Calculated properties

compound  space group  system  method  remark  result  expt.
Ge2CO2  I-4m2, #119  neutral Ge vacancy defect, periodic cell with 25 atoms  r²SCAN+D3(BJ)  -  calculated largest energy gap near the Fermi level 1.003 eV; calculated energy gap between occupied and unoccupied states 0.674 eV  -
tin  -  film with its surfaces parallel to the (111) planes, about 8 Å thick, with germanium in place of the outermost tin  PBEsol  -  mean nearest-neighbour distance 2.952 Å; vertical distance between the top and bottom atoms 4.466 Å; substituent–host NN distance in the slab 2.952 Å  -
c-silicon(001)  -  4.1 Å thick hydrogen-passivated film  PBE  -  ionization energy 5.67 eV  -
CaH4CdO4  -  sheet  HSE06@PBE  -  ionization energy 5.90 eV  -
SrAl4  I4/mmm  -  TPSS  -  N(E) within ~0.4 eV of E_F 0.292 states/eV per atom  -
ordered In0.75Ga0.25Bi(001)  I-42m, #121  9.8 Å slab  PBEsol  -  mean nearest-neighbour distance 2.957 Å; slab thickness between the outermost nuclei 8.405 Å; minimum distance between any two atoms 2.884 Å  -
Ba3S2Se  P-6m2, #187  La replacing Ba (next to 3 S and 3 Se), 16.7% La-doped  PBEsol+D3(BJ)  doubtful  total spin magnetic moment of the cell 0.499 Bohr magnetons; maximum local spin moment 0.215 Bohr magnetons  -
Si4C  I-4m2, #119  Sb replacing Si (site 5 of 5), 12.5% Sb-doped  PBEsol  -  N(E) within ~0.4 eV of E_F 0.219 states/eV per atom  -
ordered Sn0.2Si0.3Ge0.5C  C2, #5  -  LDA  doubtful: it includes the strain energy of another functional's geometry  excess enthalpy over a mechanical mixture of I-4m2 SnSi4C5 and I-4m2 SnGe4C5 7.654 meV per atom  -
ordered InSe0.5S0.5  Cm, #8  nanosheet, 2L  r²SCAN+D3(BJ)  -  cleavage energy E_cl 0.43 J m⁻²  -
TaNbAs2  Imm2  -  PET-MAD-S 1.6 (machine-learned potential)  without LO-TO splitting  highest optical phonon frequency at Γ 271 1/cm  -
ordered Hf0.5Ti0.5C  R-3m, #166  neutral Hf vacancy defect, periodic cell with 28 atoms  PBE  -  mean radial shift ⟨Δr⟩ of the defect's first neighbours (negative if inward) 0.070 Å; largest displacement magnitude among host-lattice atoms 0.072 Å  -
3R-indium monoselenide  -  nanosheet, 3L  r²SCAN+D3(BJ)  -  CBM effective mass 0.16 m₀  -
zinc-blende cadmium sulfide  -  neutral S vacancy defect, supercell size: 32 atoms, chemical potential limit: S-rich  PBE+D3(BJ)  doubtful: it includes the strain energy of another functional's geometry  formation energy 2.60 eV  -
hcp Fe  P63/mmc  (0001) surface, 7.7 Å film  PBE  doubtful  calculated band gap E_g 0.00 eV  bulk Fe (Im-3m): band gap = 0 eV (a metal, no gap)
NaLi5P2  P3m1  -  PBEsol  -  calculated minimum vertical band gap 1.618 eV  -
Ru2Al3(001)  I4/mmm, #139  21.4 Å slab  BLYP  -  surface energy per unit area 0.83 J m⁻²  -
ordered Ta0.5Nb0.5C(11-20)  P-6m2, #187  5.6 Å slab  PBE  -  N(E) within ~0.2 eV of E_F 0.266 states/eV per atom  -
willemite-II silicon nitride  -  C replacing N, 1 in every 16 substituted  PBEsol  -  ΔE_sub 3.42 eV  -
perovskite barium zirconium sulfide  -  neutral Zr vacancy defect, 40-atom cell, chemical potentials of the pure elements  PBEsol  -  formation energy 6.84 eV  -
TaWMo(100)  I4mm, #107  6.4 Å slab  PBEsol  -  surface energy per unit area 3.89 J m⁻²  -
ordered CsPbI1.5Cl0.5Br  Fmmm, #69  -  PBEsol  -  ΔH_f -1.31 eV/atom  -
ordered BeBr1.5Cl0.5  Cm, #8  -  PBE+D3(BJ)  -  CBM effective mass 0.38 m₀  -
NiAl  -  (110) film, about 10 Å thick, with Sn for the outermost Al  PBE  -  work function Φ 4.14 eV  -